Simulation summary

formula	space group	expt.	theory	remark	result
As2Ba2OSr2	I4/mmm	-	HSE06	-	calculated E_g 1.2 eV
C6H11BrN2O	P-1	-	r2SCAN+rVV10	-	formation enthalpy -0.3 eV per atom
YAg4Ga2	Cmmm	-	r2SCAN	-	hyperbolic spectral bandwidth Δ(ħω) 0.00 eV; average interband ε₂ between 800 and 2500 nm 32
EuKS4Si	P2_1	band gap 1.72 eV	HSE06	-	calculated E_g 1.0 eV
Co2Fe	I4/mmm	-	r2SCAN	-	CIELAB lightness 75; CIELAB a* 6; b* (CIELAB color) 0.00; CIELAB chroma C* 6
YSc3	P63/mmc	-	r2SCAN	-	number of interstitial electrons per formula unit 0.12
NaS3	P2_1/c	-	r2SCAN	-	calculated E_g 1.0 eV
C3Cr4Ge3Y2	C2/c	-	r2SCAN	-	DOS at the Fermi level 0.19 per eV per atom
Ca2YAgAu2In3	Amm2	-	r2SCAN	-	reflectivity for light of wavelength 450 nm 50 %; reflectivity for light of wavelength 550 nm 59 %; reflectivity for light of wavelength 633 nm 66 %; reflectivity for light of wavelength 650 nm 67 %
C3MoV2W	Cm	-	r2SCAN	-	V–C nearest-neighbor distance 2.02 Å; Mo–C nearest-neighbor distance 2.08 Å; W–C nearest-neighbor distance 2.08 Å
F10K4Pu	C2/m	-	r2SCAN+U	-	F 2p electron count per atom (filled states) 5.5; F 2p-band center vs. VBM (occupied states) -1.38 eV
Ag3Al	I4/mmm	-	r2SCAN	-	dip position in the reflection spectrum 440 nm; reflectance at the local minimum of the reflection spectrum 59 %
In3BiSe	P21/m	-	r2SCAN+rVV10	-	absorptive part of the interband relative permittivity at 3 eV 20; absorptive part of the interband relative permittivity at 5 eV 5.7
B16Ni5	Pmma	-	r2SCAN	-	absorption cross section per particle volume (C_abs/V) for a small sphere immersed in water, 400 to 700 nm 16 μm²/μm³; absorption cross section per particle volume (C_abs/V) for a small sphere immersed in water, 700 to 1350 nm 5.6 μm²/μm³
C9H10EuNO12	P-1	-	r2SCAN+rVV10	-	ratio of bulk modulus to shear modulus 2.19; longitudinal sound velocity 4.41 km s⁻¹; transverse speed of sound 2.35 km s⁻¹; Debye sound velocity v_D 2.63 km s⁻¹; Debye temp. 365 K; κ_ph,min 1.1 W m⁻¹ K⁻¹
C4IrLa3	C2/m	-	r2SCAN	-	C 2p electron count per atom (filled states) 3.1; centroid of the occupied C 2p PDOS (E_F = 0) -4.95 eV
CuNi3Ti4	P2	-	r2SCAN	-	bare plasma frequency ω_pl 2.44 eV; rms electron group velocity at E_F 1.92 ×10⁵ m/s; interconnect figure of merit ρλ 17.7 ×10⁻¹⁶ Ω m²; minimum plasma frequency 2.14 eV; ħω_p (max) 2.74 eV; resistivity × MFP along the best axis 14.3 ×10⁻¹⁶ Ω m²
AlIrZr	Pnma	-	r2SCAN	-	G 40.1 GPa; modulus of elasticity in tension 112 GPa; Poisson ratio 0.39; theoretical density 9.91 g/cm³; bulk modulus of elasticity 170 GPa; universal anisotropy 3.7
Sc2NiAs	Amm2	-	r2SCAN	metallic, and in good metals electrons carry most of the heat	ratio of bulk modulus to shear modulus 1.68; longitudinal sound velocity 6.13 km s⁻¹; transverse speed of sound 3.53 km s⁻¹; Debye sound velocity v_D 3.92 km s⁻¹; Debye temp. 449 K; κ_ph,min 1.1 W m⁻¹ K⁻¹
As3Nb4	Cmcm	volume 17.33 Å³/atom (diffraction)	r2SCAN	-	cell volume per atom 18 Å^3/atom
CaFeP2Rh	I-4m2	-	r2SCAN	-	volume scaling exponent of the magnetic moment 1.09; bulk modulus of elasticity 88.4 GPa
CaSc4Rh5	P4/mmm	-	r2SCAN	-	3d-projected local density of states at the Fermi level per eV per calcium atom 0.21; 3d-projected local density of states at the Fermi level per eV per scandium atom 0.23; 4d-projected local density of states at the Fermi level per eV per rhodium atom 0.17
α-NaFeO2-type ErKSe2	-	-	r2SCAN+rVV10	-	cell volume per atom 28 Å^3/atom
Y4SnS2	Cmcm	-	r2SCAN+rVV10	-	G 40.8 GPa; modulus of elasticity in tension 105 GPa; Poisson ratio 0.28; theoretical density 5.15 g/cm³; bulk modulus of elasticity 80.2 GPa; universal anisotropy 0.69
Mg2N2Zn	I4/mmm	-	GW (G0W0 from r2SCAN)	-	calculated E_g^dir 1.68 eV; Z(VBM) 0.73; CBM quasiparticle weight Z 0.79; calculated band gap including spin-orbit coupling 1.61 eV; calculated lowest direct bandgap including spin-orbit interaction 1.68 eV
B4Ir4Mg	P4_2/n	-	r2SCAN	-	Ir 5d electron count per atom (filled states) 7.9; centroid of the occupied Ir 5d PDOS (E_F = 0) -4.02 eV; B 2p electron count per atom (filled states) 2.6; centroid of the occupied B 2p PDOS (E_F = 0) -5.44 eV
RhTe	P2_1/c	-	r2SCAN	-	density of states at the Fermi energy including spin-orbit interaction 0.47 per eV per atom
Ca2Ge3Ni4	Cmce	-	r2SCAN	-	absorptive part of the interband relative permittivity at 0.5 eV 76; absorptive part of the interband relative permittivity at 0.75 eV 56; absorptive part of the interband relative permittivity at 1 eV 36; absorptive part of the interband relative permittivity at 1.25 eV 24; absorptive part of the interband relative permittivity at 1.5 eV 18; absorptive part of the interband relative permittivity at 2 eV 14
O19Re4Sr7	C2/m	-	r2SCAN	-	average Bader volume of Sr 15.8 Å³; average Bader volume of Re 9.2 Å³; average Bader volume of O 12.8 Å³
S3V2	P2_1/m	S3V2 (phase not stated): density 4.72 g/cm³ (294 K)	r2SCAN	-	G 49.4 GPa; modulus of elasticity in tension 121 GPa; Poisson ratio 0.23; theoretical density 3.81 g/cm³; bulk modulus of elasticity 73.2 GPa; universal anisotropy 0.32
TlCaVF6	Imma	-	r2SCAN+U	-	V–F nearest-neighbor distance 1.91 Å; Ca–F nearest-neighbor distance 2.20 Å; Tl–F nearest-neighbor distance 2.83 Å
Fe17Th2	R-3m	-	r2SCAN	-	ρλ product along the least favorable axis 23.1 ×10⁻¹⁶ Ω m²; current spin polarisation P 69 %